Simulation summary

PBEsol gives tetragonal FeNiAl2 [P4/mmm] an E_f of -0.55 eV/atom. In experiments on AlFe0.5Ni0.5 (alloy, Pm-3m), the formation enthalpy is -89 kJ/mol, or -0.4612 eV/atom (high-temperature direct synthesis calorimetry).
PET-OMat-S (machine-learned potential) gives CuFe2Se4 [C2/m] an E_f of -0.19 eV/atom.
HSE06 predicts that Pb3GeSe4 [R-3m] has an E_f of -0.48 eV/atom.
PBEsol gives trigonal Ga4NAsSb2 [P3m1] an E_f of 0.06 eV/atom.
HSE06 predicts that trigonal PbZnSnS3 [P3m1] (remark: doubtful: it includes the strain energy of another functional's geometry) has an E_f of -0.44 eV/atom.
r²SCAN predicts that orthorhombic V2W3O12 [Pbcn] has an E_f of -2.39 eV/atom.
MACE-MPA-0 (machine-learned potential) gives V3GaN [Cmcm] an E_f of -0.70 eV/atom.
PBEsol gives trigonal AuIn2SnBi [P3m1] an E_f of -0.04 eV/atom.
HSE06 gives cubic TiIrCoPt [F-43m] (remark: doubtful: it includes the strain energy of another functional's geometry) an E_f of -0.47 eV/atom.
MS-PBEl predicts that LaNi2In [R-3m] (remark: doubtful: it includes the strain energy of another functional's geometry) has an E_f of -0.36 eV/atom.
r²SCAN predicts that tetragonal Be2CdZnSe4 [I-42m] has an E_f of -0.81 eV/atom.
r2SCAN+rVV10 predicts that triclinic C16Cl8N2 [P-1] (remark: doubtful: it includes the strain energy of another functional's geometry) has an E_f of 0.07 eV/atom.